PET-MAD-S 1.6 (machine-learned potential) run on NbCu (Pmmn, no. 59) (remark: doubtful: it relaxed to a cell whose proportions differ from the given one's by over 8%; without LO-TO splitting) finished: highest Γ-point phonon frequency = 228 cm^-1
PBEsol+DMFT run on Mg₂RhAu₄ (I4/mmm, no. 139) finished: calculated band gap = 0.00 eV
PBEsol run on SrC₂ (C2/m, no. 12) (remark: without LO-TO splitting) finished: highest Γ-point phonon frequency = 1878 cm^-1 [experiment: SrC2 (I4/mmm): highest zone-centre phonon 1850 cm⁻¹ (powder)]
r2SCAN run on Hf3Zn2In (P4/mmm), +1% uniaxial strain along [001], other dimensions held finished: softest optical mode frequency at q = 0 (negative if unstable) = 62.06 cm^-1
WC run on ScGaY₂N₄ (Cmmm, no. 65) finished: calculated band gap = 0.56 eV
r2SCAN run on Ga₂S₃ (R3̄c, no. 167) finished: calculated band gap = 1.05 eV [experiment: Ga2S3 (α): optical gap 3.42 eV (77 K)]
AM05 run on CaRuO₄ (I4₁/a, no. 88) finished: calculated band gap = 0.00 eV
PBEsol run on TiVSi₂ (Immm, no. 71) finished: calculated band gap = 0.00 eV